{"formula": "MnOsV2", "sg": "Fm-3m", "xc": "r2SCAN", "max. atomic moment [Bohr magnetons]": 3.03, "magnetic polarization J [T]": 0.12, "magnitude of the spin polarisation of the Fermi-level density of states [%]": 41}
{"formula": "Ca2CuOsO6", "sg": "P-1", "xc": "r2SCAN+U", "remark": "the magnetic order is undecided", "max. atomic moment [Bohr magnetons]": 0.84, "magnetic polarization J [T]": 0.10, "magnitude of the spin polarisation of the Fermi-level density of states [%]": 100, "magnetic energy difference ΔE = E_other − EFM (lowest-energy other order) [meV per magnetic atom]": -75.7}
{"formula": "C2MnY", "sg": "Cmcm", "xc": "r2SCAN", "max. atomic moment [Bohr magnetons]": 1.95, "magnetic polarization J [T]": 0.45, "magnitude of the spin polarisation of the Fermi-level density of states [%]": 30, "magnetic energy difference ΔE = E_other − EFM (lowest-energy other order) [meV per magnetic atom]": 20}
{"formula": "C8O6V3", "sg": "P-31m", "xc": "PBEsol", "remark": "the magnetic order is undecided", "max. atomic moment [Bohr magnetons]": 0.79, "magnetic polarization J [T]": 0.20, "magnitude of the spin polarisation of the Fermi-level density of states [%]": 90, "magnetic energy difference ΔE = E_other − EFM (lowest-energy other order) [meV per magnetic atom]": 0.0}
{"formula": "Ba3CdCo2O6", "sg": "C2", "xc": "r2SCAN+U", "max. atomic moment [Bohr magnetons]": 2.40, "magnetic polarization J [T]": 0.00, "magnetic energy difference ΔE = E_other − EFM (lowest-energy other order) [meV per magnetic atom]": -52}
{"formula": "O3TiV", "sg": "R-3", "xc": "r2SCAN", "max. atomic moment [Bohr magnetons]": 1.86, "magnetic polarization J [T]": 0.00, "magnetic energy difference ΔE = E_other − EFM (lowest-energy other order) [meV per magnetic atom]": -286}
{"formula": "FeGeO3", "sg": "P-1", "xc": "r2SCAN+U", "max. atomic moment [Bohr magnetons]": 3.41, "magnetic polarization J [T]": 0.00, "magnetic energy difference ΔE = E_other − EFM (lowest-energy other order) [meV per magnetic atom]": -15}
{"formula": "CuNb3", "sg": "Pm-3n", "xc": "r2SCAN", "remark": "the magnetic order is undecided", "max. atomic moment [Bohr magnetons]": 0.10, "magnetic polarization J [T]": 0.09, "magnitude of the spin polarisation of the Fermi-level density of states [%]": 3, "magnetic energy difference ΔE = E_other − EFM (lowest-energy other order) [meV per magnetic atom]": 1}
{"formula": "F6Ni2Pb", "sg": "P-31m", "xc": "r2SCAN+U", "remark": "the magnetic order is undecided", "max. atomic moment [Bohr magnetons]": 1.75, "magnetic polarization J [T]": 0.00, "magnetic energy difference ΔE = E_other − EFM (lowest-energy other order) [meV per magnetic atom]": 0.0}
{"formula": "ordered Sr0.5Ca0.5N2", "sg": "I4_1/amd", "xc": "r2SCAN", "max. atomic moment [Bohr magnetons]": 0.28, "magnetic polarization J [T]": 0.00, "magnitude of the spin polarisation of the Fermi-level density of states [%]": 0.00, "magnetic energy difference ΔE = E_other − EFM (lowest-energy other order) [meV per magnetic atom]": -60}
{"formula": "Ba4FeO12SrTa2", "sg": "Cm", "xc": "r2SCAN+U", "remark": "the magnetic order is undecided", "max. atomic moment [Bohr magnetons]": 3.10, "magnetic polarization J [T]": 0.15, "magnetic energy difference ΔE = E_other − EFM (lowest-energy other order) [meV per magnetic atom]": 0.0}
{"formula": "AlGaNiO4", "sg": "Imma", "xc": "r2SCAN+U+rVV10", "max. atomic moment [Bohr magnetons]": 1.67, "magnetic polarization J [T]": 0.00, "magnetic energy difference ΔE = E_other − EFM (lowest-energy other order) [meV per magnetic atom]": -36}
{"formula": "HfMn2Si2", "sg": "I4/mmm", "xc": "r2SCAN", "max. atomic moment [Bohr magnetons]": 2.28, "magnetic polarization J [T]": 0.72, "magnitude of the spin polarisation of the Fermi-level density of states [%]": 12, "magnetic energy difference ΔE = E_other − EFM (lowest-energy other order) [meV per magnetic atom]": 20}
{"formula": "orthorhombic LaFeO3", "sg": "Pnma", "xc": "r2SCAN+U", "max. atomic moment [Bohr magnetons]": 3.93, "magnetic polarization J [T]": 0.00, "magnetic energy difference ΔE = E_other − EFM (lowest-energy other order) [meV per magnetic atom]": -239, "expt.": "ordered moment = 3.9 μB (orthorhombic perovskite, for Fe), saturation magnetisation = 0.008294 T (weak ferromagnetism of canted antiferromagnet)"}
{"formula": "CuNiO2", "sg": "I41/amd", "xc": "HSEsol", "max. atomic moment [Bohr magnetons]": 1.65, "magnetic polarization J [T]": 0.00, "magnetic energy difference ΔE = E_other − EFM (lowest-energy other order) [meV per magnetic atom]": -92}
{"formula": "BiMo2NaO6", "sg": "Fm-3m", "xc": "r2SCAN", "max. atomic moment [Bohr magnetons]": 0.58, "magnetic polarization J [T]": 0.00, "magnitude of the spin polarisation of the Fermi-level density of states [%]": 0.00, "magnetic energy difference ΔE = E_other − EFM (lowest-energy other order) [meV per magnetic atom]": -32}